First-principles data

## ordered Ga0.25Al0.75N (#9)
HSE06@PBE results
calculated energy band gap: 4.9 eV
measured: Ga0.25Al0.75N (alloy, P63mc): band gap 5.2 eV (film, doped, 295 K, photoluminescence)